Task: estimate the PBEsol result for CuDyOSe in P4/nmm (-0.75% biaxial strain in the (100) plane).
Answer: total magnetic moment per atom 1.25 Bohr magnetons per atom

Q: What does PBEsol give for Au₃Cu in Pmmn (+1.6% biaxial strain in the (001) plane, other dimensions held)?
A: The calculated electronic band gap is 0.00 eV.
Experimentally, unstrained Au3Cu (ordered L1_2, Pm-3m) has a band gap of 0 eV (metallic, no gap).

Task: estimate the PBEsol result for Au₃ErLi₂ in P4/mmm (remark: not the ground state).
Answer: average volume per atom 17.2 Å³ per atom

Q: What does HSE06 give for Cu₂GeHgSe₂Te₂ in C2 (remark: doubtful)?
A: The calculated electronic band gap is 0.41 eV.

Q: What does PBEsol give for Fe₂Sb₃ in R-3c (-1.5% biaxial strain in the (0001) plane)?
A: The DOS within ~0.2 eV of EF is 0.746 states/eV per atom, the spin polarisation of the electronic states near the Fermi level is -22.77 %, the highest spin moment of any atom is 0.492 μ_B, the magnetocrystalline anisotropy energy (positive for an easy axis) is 0.040 meV/atom, the uniaxial magnetocrystalline anisotropy constant Ku (positive for easy axis) is 0.348 MJ/m³ and the atomic orbital magnetic moment (most magnetic element) is 0.023 μ_B.

Q: What does rVV10 give for Nb2WVS8 in Pmm2?
A: The average volume per atom is 19.3 Å³ per atom.

Q: What does r²SCAN+SOC give for A15 SnV₃ (-3.6% uniaxial strain along [111])?
A: The average volume per atom is 15.0 Å³ per atom.
When unstrained SnV3 (Pm-3n) is measured, the volume is 15.23 Å³/atom (diffraction).

Q: What does PET-OMat-S (machine-learned potential) give for Ga₂MgMnRu₄ in P4/mmm (remark: without LO-TO splitting)?
A: The highest phonon wavenumber at q = 0 (without LO–TO splitting) is 335 cm⁻¹.

Task: estimate the MACE-MPA-0 (machine-learned potential) result for Cr₄Ru in I4/m (-2% biaxial strain in the (100) plane).
Answer: E_strained − E_unstrained 11.58 meV/atom and avg. in-plane stress (+ = tension) -7.625 GPa

Q: What does BEEF-vdW give for SnSi7C2Ge6 in R3m (+0.8% biaxial strain in the (0001) plane)?
A: The E_strained − E_unstrained is 1.422 meV/atom and the avg. in-plane stress (+ = tension) is 1.481 GPa.

Q: What does PBEsol+DMFT give for Co₂MnNi₉ in P4/mmm?
A: The largest persistent d-electron local moment in the paramagnet is 3.423 μ_B and the maximum equal-time d-shell moment is 3.611 μ_B.

Task: estimate the r²SCAN+D3(BJ) result for 1T-zirconium(IV) telluride (+0.8% uniaxial strain along [1-100]).
Answer: calculated electronic band gap 0.00 eV

Q: What does HSE06+D3(BJ) give for WTiS4 in P-6m2?
A: The DOS within ~0.2 eV of EF is 0.141 states/eV per atom.

Task: estimate the rSCAN result for CoLi₄S₇Sn₂ in C2.
Answer: highest spin moment of any atom 2.458 μ_B

Q: What does HSE06 give for CdGa₂Ir₂ in P4/mbm (remark: doubtful: it includes the strain energy of another functional's geometry)?
A: The E_form is -0.42 eV/atom.

Q: What does SCAN give for AsCaCu in I4₁md (remark: doubtful: it includes the strain energy of another functional's geometry)?
A: The structural energy difference relative to the P63/mmc form is 63.92 meV/atom.

Task: estimate the OFR2 result for EuO₆SrTi₂ in I-42m (remark: doubtful: it includes the strain energy of another functional's geometry).
Answer: E_form -3.32 eV/atom

Q: What does r²SCAN+rVV10 give for Ge₂I₆Sr in C2/m (+1% biaxial strain in the (001) plane) (remark: doubtful)?
A: The directional harmonic mean hole mass ⟨1/mh*⟩⁻¹ is 0.861 m0.

Q: What does HSE06+D3 give for BrH₃LiN in P2₁ (on the lattice of LiH3NI)?
A: The effective mass of electrons is 0.47 m0.

Task: estimate the r²SCAN result for Co₆Cu₂IrRu₆ in Cm (+0.8% uniaxial strain along [001]) (remark: not the ground state).
Answer: DOS within ~0.4 eV of EF 0.994 states/eV per atom, spin polarisation of the electronic states near the Fermi level -9.42 %, highest spin moment of any atom 2.059 μ_B, E_strained − E_unstrained 0.858 meV/atom and σ_uniaxial (tensile > 0) 2.748 GPa

Task: estimate the MACE-MPA-0 (machine-learned potential) result for YGeNO2 in I212121 (remark: without LO-TO splitting).
Answer: highest phonon wavenumber at q = 0 (without LO–TO splitting) 803 cm⁻¹

Q: What does PBEsol+SOC give for Ba2CuB2O6 in R-3m?
A: The calculated electronic band gap is 0.00 eV.

Q: What does MACE-MPA-0 (machine-learned potential) give for CuO₆Zn₅ in P3m1?
A: The average volume per atom is 12.3 Å³ per atom.

Q: What does rVV10 give for C₂₇H₂₀OSe₂ in P-1?
A: The E_form is -0.06 eV/atom.

Q: What does LAK give for Hf₃S₂Te₄ in P3m1 (remark: doubtful: it includes the strain energy of another functional's geometry)?
A: The E_form is -1.16 eV/atom.

Q: What does HISS give for CoRh₇ in Fm-3m (remark: not the ground state)?
A: The lowest zone-centre optic mode frequency (negative when imaginary) is 129.2 cm⁻¹.

Q: What does HSE06 give for BaO₇Ti₂Zr in C2 (remark: doubtful: two programs disagree under PBEsol)?
A: The effective mass of electrons is 1.84 m0.

Q: What does r²SCAN+D3(BJ) give for Se₄TeZr in C2/m (-3% biaxial strain in the (100) plane)?
A: The effective mass of electrons is 0.49 m0.

Q: What does HSE06 give for Lu₅N₃O₃ in Pmm2?
A: The calculated electronic band gap is 3.35 eV.

Q: What does PBEsol give for HgSSeZn in R3m (+3% biaxial strain in the (0001) plane)?
A: The lowest zone-centre optic mode frequency (negative when imaginary) is 34.38 cm⁻¹.

Q: What does WC give for magnesia (MgO) in Pm-3m (at 12 GPa)?
A: The average volume per atom is 8.6 Å³ per atom.
When MgO (Fm-3m) at ambient pressure is measured, the volume is 9.44 Å³/atom (diffraction).

Task: estimate the LDA result for Cr₄Mo₃ in C2/m (remark: doubtful: it includes the strain energy of another functional's geometry).
Answer: E_form 0.12 eV/atom